When NiCoSi [P4/nmm] is calculated with PBEsol+DMFT, the calculated band gap is 0.00 eV.
When InGaPAs [Cm] (under uniaxial strain of +1% in the [001] direction) is calculated with DFT (PBEsol) (remark: doubtful: the gap is so narrow that the bands may be crossed or inverted), the calculated band gap is 0.10 eV.
We ran hybrid DFT (HSE06) on dicalcium cuprate [Immm] and found that its calculated band gap is 0.00 eV. As measured, it has a band gap of 1.7 eV (electron spectroscopy).
When WPdNi2Ge2 [P4mm] is calculated with optB88-vdW, the calculated band gap is 0.00 eV.
When Ga6AsBi5 [R3] is calculated with hybrid DFT (HSE06), the calculated band gap is 0.00 eV.
We ran N12 on PbCd2Se3 [P3m1] and found that its calculated band gap is 0.87 eV.
When Lu3CAs [Cmcm] (at the lattice parameters of Sc3CAs) is calculated with DFT (PBEsol), the calculated band gap is 0.00 eV.
We ran r2SCAN-L on RuAu2O5 [I4mm] (at the lattice parameters of RuCu2O5) and found that its calculated band gap is 0.00 eV.
When Y4PtGa3 [Imm2] (external pressure of 2 GPa) is calculated with hybrid DFT (HSE06), the calculated band gap is 0.00 eV.
We ran hybrid DFT (HSE06) on Ru6PtNi2 [P-3m1] and found that its calculated band gap is 0.00 eV.
We ran hybrid DFT (HSE06) on Sr2BaPBi [P4/mmm] and found that its calculated band gap is 0.23 eV.
When LaY2B6 [R-3m] ((0001) in-plane biaxial strain of +3%, no out-of-plane cell relaxation) is calculated with HSEsol, the calculated band gap is 0.00 eV.
We ran HSE06+D3(BJ) on CBr4N2S3 [Pna2_1] and found that its calculated band gap is 2.26 eV.
We ran hybrid DFT (HSE06) on MgZr2Pt4Zn [R-3m] and found that its calculated band gap is 0.00 eV.
We ran DFT (r2SCAN) on Ti2Ta5 [I4/mmm] and found that its calculated band gap is 0.00 eV.
We ran rMGGAC on KTaO2 [P6_3/mmc] and found that its calculated band gap is 1.69 eV.
We ran hybrid DFT (HSE06) on BaBF5 [Pmn2_1] and found that its calculated band gap is 9.85 eV.
When copper aluminate [Fd-3m] (ε = +1% along [111], all other strain components zero) is calculated with DFT (r2SCAN), the calculated band gap is 0.00 eV.
We ran LC-ωPBE on Pb2GeSe4 [P2_1/m] and found that its calculated band gap is 5.63 eV. In the lab, Pb2GeSe4 (I-43d) shows a band gap of 1.42 eV (optical).
When Sn3As4 [P-43m] (at 3 GPa) is calculated with GW (G₀W₀@PBEsol), the calculated band gap is 0.83 eV.
When rock-salt potassium bromide [Fm-3m] (under uniaxial strain of -1.5% in the [111] direction) is calculated with GW (G₀W₀@r2SCAN), the calculated band gap is 7.34 eV. Experiment gives unstrained KBr (Fm-3m) a band gap of 7.5 eV.
When post-perovskite MgGeO3 [Cmcm] (at 2 GPa) is calculated with DFT (r2SCAN), the calculated band gap is 3.71 eV. Measurements on MgGeO3 (Pbca) at ambient pressure find an optical gap of 5.68 eV (polycrystal, 295 K, diffuse reflectance).
When Ti2CrSi6 [C222] is calculated with TPSS, the calculated band gap is 0.00 eV.
When CO2-III [Cmce] (at 2 GPa) is calculated with RS-DDH, the calculated band gap is 11.36 eV.
We ran DFT (PBEsol) on Pd4InSn2Sb [Pmm2] (at the lattice parameters of Ni4InSn2Sb) and found that its calculated band gap is 0.00 eV.
We ran vdW-DF2 on Pb3CdSSe3 [P4mm] (-1% biaxial strain in the (001) plane) and found that its calculated band gap is 0.00 eV.
When Bi2Se3S [Cm] is calculated with HSE06+D3, the calculated band gap is 1.46 eV.
When CoAl3 [P6_3/mmc] (under uniaxial strain of +0.75% in the [0001] direction) is calculated with rMS-RPBEl, the calculated band gap is 0.00 eV.
When C19H14F6N2 [P-1] (external pressure of 1.5 GPa) is calculated with DD-RSH-CAM, the calculated band gap is 4.32 eV.
We ran DFT-LDA on MnSnS4 [P2/m] (ferromagnetically ordered) and found that its calculated band gap is 0.00 eV.
When Rh4BiP3S4 [R3] is calculated with B3PW91, the calculated band gap is 2.04 eV.
We ran DFT (r2SCAN) on HfPtAu7 [Imm2] and found that its calculated band gap is 0.00 eV.